crystal, space group, system, functional, remark, result, measured
C4H10Cl2N10Zn, C2/c, +1.2% biaxial strain in the (001) plane, r2SCAN+D3(BJ), -, cell volume per atom 10.9 Å3/atom, "unstrained C4H10Cl2N10Zn (C2/c): volume 11.06 Å³/atom (120 K, diffraction)"
CdHfSiO5, C2/c, -, r2SCAN, -, cell volume per atom 12.6 Å3/atom, -
C18H12P4, P-1, -, rev-vdW-DF2, doubtful, average electron effective mass 1.53 m0, -
ordered Mg0.5Cd0.5O, Pmmn, -, SevenNet-l3i5 (machine-learned potential), -, cell volume per atom 11.7 Å3/atom, -
ordered Sn0.5Ge0.5Se, C2/m, -1% axial strain in the [0001] direction, r2SCAN, -, distance from Sn to its farthest first-shell neighbor 2.974 angstrom; average strain perpendicular to the loading direction 0.325 %, -
Ca4BiTe2Br, Cmme, -, r2SCAN, -, direction-averaged hole mass mh (harmonic mean) 0.323 m0; relative energy E_rel (reference: I4/mmm ordering) 17.43 meV atom⁻¹, -
MgCo2, Fd-3m, all spins aligned parallel, PBEsol+SOC, -, magnetization M 0.92 μB per atom, -
Hf2NbSb, P4/mmm, -, MS-B86bl, -, electronic DOS in a window of about ±0.2 eV centered on the Fermi energy 0.623 states/eV per atom; Fermi velocity averaged over the Fermi surface 4.292 10⁵ m/s, -